First-principles data

Crystal; Symmetry; Case; Method; Remark; Cell volume per atom [Å³/atom]; measured
hexagonal Ga1 Se1; P6₃/mmc; -; PBEsol+D3(BJ); -; 23.5; Ga1 Se1 (P-6m2): volume 24.14 Å³/atom (diffraction)
tetragonal ordered MgSe₀.₅S₀.₅; P4̄m2; -2% uniaxial strain along [100]; SevenNet-l3i5 (machine-learned potential); -; 24.8; -
orthorhombic C₄H₆O₂; Fdd2; -; MACE-MPA-0+D3(BJ) (machine-learned potential); doubtful: it relaxed to a cell whose proportions differ from the given one's by over 8%; 9.8; -
CsCl-type LaP; -; -; DFT-PBEsol; -; 23.1; LaP (Fm-3m): volume 27.34 Å³/atom (diffraction)
Ru2CoNiAl4; P4mm; -; HISS+SOC; -; 12.2; -
Rb2LiMnH6; P-3m1; -; DFT (LDA); -; 13.5; -
tetragonal O; P4₂/mnm; at 4.5 GPa; rVV10; doubtful: two programs disagree under rVV10; 12.7; -
LaPtGeN; P4/nmm; -; DFT-PBEsol; -; 17.2; -
tetragonal Au1 Rh1 Ta1; I4mm; -3.6% biaxial strain in the (001) plane; DFT-PBEsol; -; 15.5; -
orthorhombic Al2 S1 Te2; Imm2; -; DFT (LDA); -; 27.3; -
rhombohedral Sc2 Se1 Te2; R3̄m; -; rVV10; -; 28.0; -
tetragonal ordered BaTa₀.₅Nb₀.₅O₃; P4/mmm; -; DFT-r2SCAN; -; 13.8; -
Ge; P43212; +1.5% biaxial strain in the (100) plane; DFT-HSE06; -; 21.2; unstrained Ge (P43212): volume 20.45 Å³/atom (diffraction)
K4InBrCl4; Cm; -1.2% biaxial strain in the (001) plane; DFT-r2SCAN; -; 31.9; -
tetragonal Nb2 Rh1 Ta3; P4/mmm; +0.75% biaxial strain in the (001) plane; DFT-r2SCAN; -; 17.4; -
stannite Cu₂HgGeS₄; -; -2% biaxial strain in the (100) plane; PET-OMat-S (machine-learned potential); -; 20.1; unstrained Cu2HgGeS4 (I-42m): volume 19.84 Å³/atom (diffraction)
orthorhombic ordered In₀.₇₅Ga₀.₂₅As₀.₅Sb₀.₅; Pmm2; -; DFT-r2SCAN; -; 30.3; -
Co4Cu5Ni; P2/m; -; DFT-r2SCAN; -; 11.2; -
trigonal B1 In1 P2; P3m1; -; PET-OMat-S (machine-learned potential); -; 18.1; -
wolframite-type MnMoO₄; -; -1.5% biaxial strain in the (001) plane; MS-PBEl; -; 11.3; unstrained MnMoO4 (C2/m): volume 14.23 Å³/atom (diffraction)
monoclinic Al6 As1 P5; Cm; +1% uniaxial strain along [001]; GFN1-xTB (tight binding); -; 21.5; -
rhombohedral In2 N1 Sb1; R3m; -; DFT-PBEsol; -; 23.5; -
cubic In2 Rh1; Fm3̄m; -; DFT-r2SCAN; -; 21.0; -
B20 CoGe; -; -; DFT-PBEsol; -; 12.0; -